Compound; Symmetry; Method; Remark; Result; lab value
InLa3; P63/mmc; DFT-PBE; -; "density 6.70 g/cm³; energy above competing phases 10 meV/atom; cohesive energy 4.05 eV/atom; states at Fermi level 1.61 per eV per atom"; -
BiBa2Cl; R-3m; DFT (r2SCAN); -; electronic permittivity 6.85; -
L21 AlNbRu2; -; DFT-PBEsol; -; rise of pressure for each kelvin at fixed volume and 300 K by PBEsol 4.57 MPa/K; -
TaCu2RbTe4; Ama2; r2SCAN+rVV10; -; volume 30.9 Å³ per atom; -
BeCd3Te4; P-43m; r2SCAN+rVV10; -; static dielectric constant 10.3; -
Cs2GeF6; P-3m1; DFT (r2SCAN); without LO-TO splitting; highest zone-center phonon frequency 597 cm⁻¹; Cs2GeF6 (Fm-3m): highest zone-centre phonon = 614 cm⁻¹ (powder, Raman)
MgLiSb; F-43m; HSE06+D3; -; "calculated least direct gap 2.88 eV; density 3.74 g/cm³; energy above competing phases -46 meV/atom"; -
K4BeP2; R-3m; r2SCAN+rVV10; -; "density 1.71 g/cm³; energy above competing phases -55 meV/atom; cohesive energy 2.61 eV/atom"; -